Calculated properties

According to GGA-PBEsol, YGa2N3 (space group Cm) has a mean atomic volume of 13.4 Å³ per atom.

According to WC, LaYAl2O6 (space group I-42m) has a calculated lowest direct bandgap of 3.603 eV.

According to PET-OMAD-S+D3(BJ) (machine-learned potential), CuPt-ordered In0.5Ga0.5Sb has a mean atomic volume of 30.4 Å³ per atom.

At the GGA-PBEsol level, SnSiO4 (space group Cmmm) shows a calculated lowest direct bandgap of 2.144 eV.

According to GGA-PBEsol, Pb2SnTiO6 (space group P4/mmm) has a density of 8.799 g/cc, a mean distance to the closest neighbouring atom of 2.132 Å, a lattice parameter along the a axis of 4.006 Å, a cell length c of 7.962 Å and an average distance from the Sn site to its 6 nearest neighbors of 2.022 Å.

At the GGA-PBEsol level, In5BN4P2 (space group P3m1) (biaxial ε∥ = +2%, (0001) plane) shows an E(ε) − E(0) of 8.445 meV per atom and an avg. in-plane stress (+ = tension) of 4.063 GPa.

According to r²SCAN, Ti3IrSi4 (space group Pm) (ε_[100] = -0.75%, uniaxial) has a longest Si–neighbour distance in the first coordination sphere of 2.723 Å and an average transverse strain of 0.238 %.

According to GGA-PBE, ordered Ge0.375Si0.625 (space group Pm) (ε_[100] = -0.8%, uniaxial) has an E(ε) − E(0) of 0.609 meV per atom and a σ_uniaxial (tensile > 0) of -1.157 GPa.

At the LDA level, Hf4Pt3NiGe4 (space group R3m) shows a harmonic average of the effective mass of holes over crystal directions of 0.424 m0.

At the PET-MAD-S 1.6 (machine-learned potential) level, ZrSi5N8 (space group Pm) shows a formation energy per atom of -1.22 eV per atom.

According to r²SCAN0, ZrPtSe4 (space group P2/m) has a calculated band gap of 1.12 eV.

At the GGA-PBE level, MnNbCl6 (space group P-31m) shows a net spin moment of 0.50 μB per atom.

According to MEAM (force field), 21R-SiC (space group R3m) (ε_[0001] = +1%, uniaxial) has a mean atomic volume of 10.4 Å³ per atom. Experiment gives unstrained SiC (P3m1) a volume of 10.34 Å³/atom (diffraction).

According to r²SCAN, bcc Cr has an elastic stiffness constant C44 of 99.33 GPa. Experiment gives it a C44 of 101 GPa (single crystal).

According to r²SCAN, δ′-NbN (P63/mmc configuration 2 prior to optimization) has a density of 8.333 g/cc, a mean distance to the closest neighbouring atom of 2.210 Å, a lattice parameter along the a axis of 2.970 Å, a cell length c of 5.579 Å and a minimum distance from Nb to any other atom of 2.210 Å. Experimentally, NbN (P63/mmc) has a = 2.968, c = 5.548 Å (hexagonal). Experimentally, NbN (hexagonal) has a density of 8.43 g/cm³.

According to optB88-vdW, ordered Ta0.4Nb0.6N (space group C2/m) (at a pressure of 12 GPa) has a calculated band gap of 0.00 eV.

At the GGA-PBEsol level, PbOsPAs (space group P3m1) shows a formation energy per atom of 0.26 eV per atom.

According to LDA, Fe2PBr (space group P3m1) (remark: not the ground state) has a mean density of states in a window of roughly ±0.2 eV centred on EF of 1.097 states/eV per atom, a mean carrier speed at the Fermi energy of 0.861 10⁵ m/s and a maximum local spin moment of 2.060 μB.

According to PET-MAD-S 1.6 (machine-learned potential), SnGe6C (space group P3m1) (ε_[0001] = +3%, uniaxial) has a mean atomic volume of 21.5 Å³ per atom.

According to GGA-PBEsol, ordered Hf0.6Zr0.4O2 (space group R-3m) (biaxial ε∥ = +3%, (10-10) plane) has a lattice strain perpendicular to the (10-10) planes of -3.072 %.

At the LDA level, rutile TiO2 (space group P42/mnm) shows a calculated lowest direct bandgap of 1.832 eV. As measured, it has a smallest direct gap of 3.2 eV (rutile).

At the GGA-PBEsol level, ordered ZnS0.5Se0.5 (space group R3m) shows a structural energy difference relative to the Cm form of 6.03 meV per atom.

At the LDA level, KSn2Cl5 (space group I4/mcm) (at a pressure of 4 GPa) shows an effective mass of electrons of 0.39 m0.

At the GGA-PBEsol level, sinoite (Si2N2O) (biaxial ε∥ = -1.2%, (010) plane) shows an effective mass of electrons of 0.46 m0.

At the BLYP level, Mg2ZnO3 (space group P3m1) (P3m1 atomic arrangement with 17% mixed pairs) (remark: doubtful: it includes the strain energy of another functional's geometry) shows a formation energy per atom of -2.44 eV per atom.

According to HSE06@PBE, MgZnSn2O6 (space group Pm) (uniaxial strain ∥ [010]: +1.5%, transverse dimensions constant) has a calculated band gap of 2.05 eV.

According to rVV10, Ga2B2N3P (space group Pmm2) has a mean atomic volume of 14.0 Å³ per atom.

At the HSE06@PBE level, ordered ZnS0.5Te0.5 (space group P3m1) (ε_[1-100] = -1.5%, uniaxial) shows a calculated lowest direct bandgap of 0.988 eV.

According to GGA-PBEsol, PbTiO2Se (space group Pmm2) has a lattice parameter along the a axis of 3.691 Å, a b-axis lattice constant of 5.049 Å, a cell length c of 4.698 Å, a density of 6.943 g/cc and a mean distance to the closest neighbouring atom of 2.147 Å.

At the r²SCAN+rVV10 level, D022 VAl3 shows a mean density of states in a window of roughly ±0.2 eV centred on EF of 0.213 states/eV per atom and a mean carrier speed at the Fermi energy of 2.038 10⁵ m/s.

According to PET-OMat-S (machine-learned potential), ordered Sc0.5In0.5N (space group P4/mmm) has a total energy with respect to the Amm2-ordered phase of 12.15 meV per atom.

At the GFN1-xTB (tight binding) level, ordered Si0.5Ge0.5 (space group Imm2) (-1.5% biaxial strain in (001), no Poisson relaxation) shows a calculated band gap of 0.00 eV. Experiment gives Si0.5Ge0.5 (alloy, amorphous) an optical gap of 1.43 eV (film, hydrogenated a-Si,Ge:H, about 50 at.% Ge, magnetron sputtered, Tauc plot).